Ga₆NiEu (P4/mmm, no. 123) | MACE-MPA-0 (machine-learned potential) | volume per atom 18.7 A^3/atom
NiFeB₂ (Imma, no. 74) | LDA | DOS near E_F (about ±0.2 eV) 0.481 states/eV per atom | DOS spin polarization near E_F -35.86 % | highest spin moment of any atom 0.697 μ_B
CsGeO6Cl (P312) | LDA (remark: doubtful) | hole effective mass m_h* harmonically averaged over directions 5.138 m_0
Ni₂CoNb₃Si₃ (P3m1, no. 156) | v2-sregTM (remark: doubtful: the average over energy may be far from the value at the Fermi level itself, and can even change the other way) | DOS near E_F (about ±0.2 eV) 0.515 states/eV per atom
CoNiCaC₂ (I-4m2, no. 119) | MS-PBEl | calculated electronic band gap 0.00 eV
Zn₅MgO₆ (C222, no. 21), -0.8% biaxial strain in the (010) plane | PET-OMAD-S (machine-learned potential) | strain energy 0.507 meV/atom | average in-plane stress (σ_xx + σ_yy)/2 (tensile > 0) -0.853 GPa
C4H12Br4FeAs (F-43m), at 2 GPa | LDA | electron effective mass m* 6.41 m_0
Nb₆HfP₄ (P-6m2, no. 187) | r²SCAN | theoretical density 7.937 g/cm3 | mean nearest-neighbour distance 2.568 Å | length of lattice vector a 7.817 Å | c-axis length 3.399 Å | d_avg (Nb site to first-shell neighbours) 2.750 Å
AuRhTa (I4mm, no. 107), -3.6% biaxial strain in the (001) plane, other dimensions held | r²SCAN | optical reflectivity at a wavelength of 589 nm 45.04 % | refractive index n (λ = 589 nm) 4.291 | optical extinction coefficient at a wavelength of 589 nm 1.798 | refractive index n (λ = 193 nm) 1.546 | optical extinction coefficient at a wavelength of 193 nm 2.511
PdSiTe (Pca21) | PET-MAD-S 1.6 (machine-learned potential) (remark: without LO-TO splitting) | ω_max(Γ) 325 cm^-1
Cu3As (Pm-3n) | r²SCAN | E_form 0.11 eV/atom; vs expt.: Cu3As (phase not stated): formation enthalpy -2.8 kcal/mol (298 K)
I₂Br (C2, no. 5) | SOGGA | electron effective mass m* 0.72 m_0
Au₅Mo₃ (Cmmm, no. 65), at 6 GPa | PET-OMat-S (machine-learned potential) | volume per atom 16.6 A^3/atom
Al₃Ag₄Co (R3m, no. 160), spins ferromagnetic | GGA-PBEsol | volume per atom 15.2 A^3/atom
RuLiO₃ (R-3m, no. 166) | GGA-PBEsol | E_form -1.20 eV/atom
Ti2Fe2Co2AlGa (P-4m2) | GGA-PBEsol (remark: without LO-TO splitting) | ω_max(Γ) 406 cm^-1
MgBeZn4S6 (Cm), +2% uniaxial strain along [100] | GW (G0W0@HSE06) | calculated electronic band gap 4.43 eV
NpS₂ (P4/nmm, no. 129) | HSE | volume per atom 20.7 A^3/atom
TiIr (P4/mmm), -2.4% uniaxial strain along [001], other dimensions held | HSE12s+SOC | DOS near E_F (about ±0.2 eV) 0.619 states/eV per atom | avg. Fermi velocity v_F 5.368 10⁵ m/s | stress along the uniaxial loading direction (positive for tension) -9.942 GPa
In₂Lu₂SeS₅ (Cm, no. 8) | optB88-vdW (remark: doubtful: it includes the strain energy of another functional's geometry) | E_form -1.42 eV/atom
Ir₄VMg₃ (R-3m, no. 166) | SevenNet-0 (machine-learned potential) | C44 36.97 GPa | Poisson's ratio (Voigt–Reuss–Hill average) 0.397 | longitudinal wave speed c_L in a polycrystal 4.629 km/s | aggregate shear-wave velocity V_S 1.913 km/s | Debye temperature from elastic constants 262.3 K
SnHfSSe₃ (Cm, no. 8) | optB88-vdW | DOS near E_F (about ±0.2 eV) 0.229 states/eV per atom
BeRb₄AsP (Cm, no. 8) | r²SCAN+D3(BJ)-ATM (remark: doubtful) | hole effective mass m_h* harmonically averaged over directions 1.982 m_0
GaAl3As2P2 (Pm) | vdW-DF2 (remark: doubtful) | electron effective mass m* 0.22 m_0
Ni₇Co (P-6m2, no. 187) | GGA-PBEsol | DOS near E_F (about ±0.2 eV) 1.716 states/eV per atom | DOS spin polarization near E_F -80.61 % | highest spin moment of any atom 1.740 μ_B | magnetocrystalline anisotropy K per atom (K > 0 for an easy axis) 0.021 meV/atom | MAE per unit volume (positive for easy-axis anisotropy) 0.327 MJ/m³ | atomic orbital magnetic moment (most magnetic element) 0.081 μ_B
LiSmPd2P2 (P-3m1), +2.4% uniaxial strain along [1-100] | CHGNet 0.3.0 (machine-learned potential) | volume per atom 16.8 A^3/atom
Nb3B2 (P4/mbm), +1.2% biaxial strain in the (001) plane | r²SCAN | DOS near E_F (about ±0.2 eV) 0.253 states/eV per atom | strain energy 5.828 meV/atom | average in-plane stress (σ_xx + σ_yy)/2 (tensile > 0) 6.322 GPa
Ni₅CoSi₃ (Amm2, no. 38) | MACE-MPA-0 (machine-learned potential) (remark: without LO-TO splitting) | ω_max(Γ) 379 cm^-1
Ca2FeMoO6 (I4/m), on the lattice of Sr2FeMoO6 | GGA-PBEsol | total magnetic moment per atom 0.40 μB per atom; vs expt.: unstrained Ca2FeMoO6 (monoclinic double perovskite, P21/c): saturation moment per atom 0.37 μB (ceramic, SQUID magnetometry)
GeSi₁₂C (R3m, no. 160), +1.5% biaxial strain in the (0001) plane | GGA-PBEsol | DOS near E_F (about ±0.4 eV) 0.071 states/eV per atom | strain energy 5.327 meV/atom | average in-plane stress (σ_xx + σ_yy)/2 (tensile > 0) 3.001 GPa
ferrous metasilicate (FeSiO₃) (Pmma, no. 51) | HSE | total magnetic moment per atom 0.80 μB per atom
CdPb₄SeTe₄ (I4/mmm, no. 139) | GGA-PBEsol | Debye temperature from elastic constants 182.3 K